compound, symmetry, system, experiment, method, volume [Å³ per atom]
cubic Cs₂TlInF₆, "Fm3̄m, cubic", -, -, PET-OMat-S (machine-learned potential), 22.3
orthorhombic FeNi₃, "Cmmm, orthorhombic", -, FeNi3 (Pm-3m): volume = 11.14 Å³/atom (diffraction), EAM (force field), 11.1
trigonal InGa₅As₆, "P3m1, trigonal", "ε_[0001] = -1%, uniaxial", -, MACE-MPA-0+D3(BJ) (machine-learned potential), 23.7
alpha-cristobalite germanium oxide, "P4₁2₁2, tetragonal", -, GeO2 (P42/mnm): volume = 9.26 Å³/atom (diffraction), PBEsol+D3(BJ), 13.2
tetragonal Nb₂CN, "P4/mmm, tetragonal", -, -, AM05, 10.8
purple plague (AuAl2), Fm-3m, at 5 GPa, AuAl2 (Fm-3m) at ambient pressure: volume = 18.00 Å³/atom (diffraction), r²SCAN, 17.5
monoclinic Sb₄As₃I₃, "Cm, monoclinic", "ε_[001] = +3%, uniaxial", -, PBE+D3(BJ), 30.4
monoclinic ordered GaAs₀.₇₅Sb₀.₂₅, "Cm, monoclinic", "biaxial ε∥ = +1.5%, (001) plane", -, GGA-PBEsol, 24.5